With LDA, we obtain for PtSrGe$_3$ (space group I4mm) an enthalpy of formation of -0.69 eV per atom.
Calculations on Ba2LaTaO6 (space group R-3) with r2SCAN yield an enthalpy of formation of -3.38 eV per atom.
Calculations on HfSi$_5$C$_4$Ge$_2$ (space group Pmm2) with AM05 (remark: doubtful: it includes the strain energy of another functional's geometry) yield an enthalpy of formation of 0.15 eV per atom.
Calculations on Cd$_2$PbSe$_3$ (space group P$\bar{3}$m1) with r2SCAN yield an enthalpy of formation of -0.66 eV per atom.
Calculations on Cs5Cd2As3 (space group I4/mmm) with PBEsol yield an enthalpy of formation of -0.17 eV per atom.
Calculations on Ti$_3$CN$_2$ (space group P$\bar{3}$m1) with PBE yield an enthalpy of formation of -1.48 eV per atom.
With SevenNet-0 (machine-learned potential), we obtain for Ti4VCrC4 (space group C2/m) an enthalpy of formation of -0.58 eV per atom.
With WC, we obtain for Ta$_4$B$_3$ (space group R3m) (remark: doubtful: it includes the strain energy of another functional's geometry) an enthalpy of formation of -0.51 eV per atom.
With PBE, we obtain for a two-dimensional crystal of ordered ReMoS$_{2.5}$Se$_{1.5}$ an enthalpy of formation of -0.52 eV per atom.
With LDA, we obtain for ordered In$_{0.5}$Ga$_{0.5}$As$_{0.5}$Sb$_{0.5}$ (space group Pmm2) (remark: doubtful: it includes the strain energy of another functional's geometry) an enthalpy of formation of -0.11 eV per atom.
With PBE+D3(BJ), we obtain for HgLi$_4$GeO$_4$ (space group C2/m) (remark: doubtful: it includes the strain energy of another functional's geometry) an enthalpy of formation of -1.37 eV per atom.
Calculations on SrPbZrTiO6 (space group I-4) with PBEsol (remark: doubtful: it includes the strain energy of another functional's geometry) yield an enthalpy of formation of -3.08 eV per atom.
With PET-OMat-S (machine-learned potential), we obtain for Pd12ZnAl3 (space group P4/mmm) an enthalpy of formation of -0.54 eV per atom.
With SevenNet-l3i5 (machine-learned potential), we obtain for WTa$_7$CN$_5$ (space group Amm2) an enthalpy of formation of -0.76 eV per atom.
Calculations on Hf$_2$CTa (space group Imm2) with r2SCAN yield an enthalpy of formation of -0.16 eV per atom.
Calculations on AgCrTe2 (space group P-3m1) with PBEsol yield an enthalpy of formation of -0.05 eV per atom.
With PBE, we obtain for pyrochlore Pb2Ta2O7 (space group Fd-3m) an enthalpy of formation of -2.27 eV per atom.
Calculations on Ga4AsSb3 (space group P-4m2) with PET-MAD-S 1.6 (machine-learned potential) yield an enthalpy of formation of -0.27 eV per atom.
With LDA, we obtain for MgB$_2$ZrO$_6$ (space group R$\bar{3}$) an enthalpy of formation of -3.07 eV per atom.
Calculations on ZrHfCN (space group Cm) with PBE yield an enthalpy of formation of -1.42 eV per atom.
Calculations on Sc3InYN5 (space group I4mm) with PET-OMAD-S (machine-learned potential) yield an enthalpy of formation of -1.54 eV per atom.
With PBEsol, we obtain for ZrSiO4 (space group P-4m2) an enthalpy of formation of -2.70 eV per atom. In experiments on ZrSiO4 (I41/amd), the formation enthalpy is -2024 kJ/mol, or -3.496 eV/atom (298 K, NIST-JANAF thermochemical tables).
Calculations on ordered Na$_{0.5}$Li$_{0.5}$H (space group P4/mmm) with PBE yield an enthalpy of formation of -0.24 eV per atom.
With PBE, we obtain for In$_3$Y$_2$N$_5$ (space group I4/mmm) an enthalpy of formation of -0.72 eV per atom.
With r2SCAN, we obtain for CrVO4-type FePO$_4$ (remark: doubtful: it includes the strain energy of another functional's geometry) an enthalpy of formation of -2.12 eV per atom. Experimentally, FePO4 (heterosite, Pnma) has a formation enthalpy of -299.6 kcal/mol.
With r2SCAN+rVV10, we obtain for ordered SnS$_{0.25}$Se$_{0.75}$ (space group Imma) (remark: doubtful: it includes the strain energy of another functional's geometry) an enthalpy of formation of -0.48 eV per atom.
Calculations on SrAl2ZrO6 (space group P4/mmm) with PBE (remark: doubtful: it includes the strain energy of another functional's geometry) yield an enthalpy of formation of -3.00 eV per atom.
Calculations on Al$_3$In$_3$PSb$_5$ (space group Pm) with PBE+D4 (remark: doubtful: it includes the strain energy of another functional's geometry) yield an enthalpy of formation of -0.08 eV per atom.
Calculations on SnMgN$_2$ (space group P3m1) with SevenNet-l3i5 (machine-learned potential) yield an enthalpy of formation of -0.28 eV per atom.
Calculations on SnSi$_2$Ge$_3$ (space group I$\bar{4}$m2) with r2SCAN (remark: doubtful: it includes the strain energy of another functional's geometry) yield an enthalpy of formation of 0.07 eV per atom.
With PBE+D3(BJ), we obtain for ordered W$_{0.75}$Mo$_{0.25}$STe (space group Pm) an enthalpy of formation of -0.39 eV per atom.
Calculations on TaTiCSi (space group R3m) with WC (remark: doubtful: it includes the strain energy of another functional's geometry) yield an enthalpy of formation of -0.66 eV per atom.